1. orthorhombic Ba2O9SrTi3 [Pmm2]: SevenNet-0 (machine-learned potential) (remark: without LO-TO splitting) top optical phonon 717 cm-1
2. Pb2SbNbO6 [P4/mmm]: MACE-MPA-0 (machine-learned potential) (remark: without LO-TO splitting) top optical phonon 543 cm-1
3. cubic FHHg [F-43m]: PBE+rVV10L (remark: without LO-TO splitting) top optical phonon 228 cm-1
4. Na2O [Fm-3m], +0.8% biaxial strain in the (110) plane: PBEsol (remark: without LO-TO splitting) top optical phonon 281 cm-1
5. rhombohedral C5Ti3VW [R3m]: PET-OMat-S (machine-learned potential) (remark: without LO-TO splitting) top optical phonon 687 cm-1
6. HgCdSTe [P-4m2]: MACE-MPA-0 (machine-learned potential) (remark: without LO-TO splitting) top optical phonon 234 cm-1
7. tetragonal Br2CaCsI [P4/mmm]: PBE (remark: without LO-TO splitting) top optical phonon 179 cm-1
8. trigonal ordered BeCd2Se1.5Te1.5 [P3m1]: PET-OMAD-S (machine-learned potential) (remark: without LO-TO splitting) top optical phonon 512 cm-1
9. tetragonal silicon disulfide [I-42d], uniaxial [100] strain of -3%: PBEsol (remark: without LO-TO splitting) top optical phonon 542 cm-1; vs experiment: unstrained SiS2 (bulk chain structure of edge-sharing tetrahedra, Ibam): highest zone-centre phonon 630 cm⁻¹ (Raman)
10. α-manganese selenide [Fm-3m]: PBE (remark: not the ground state; without LO-TO splitting) top optical phonon 156 cm-1
11. gallium arsenide, biaxial ε∥ = -2.4%, (001) plane: PBE+D2 (remark: without LO-TO splitting) top optical phonon 282 cm-1; vs experiment: unstrained GaAs (F-43m): highest zone-centre phonon 269.1 cm⁻¹ (polycrystal, 295 K, micro-Raman)
12. marcasite-type iron diselenide [Pnnm], uniaxial [001] strain of +1.5%: LDA (remark: doubtful; without LO-TO splitting) top optical phonon 327 cm-1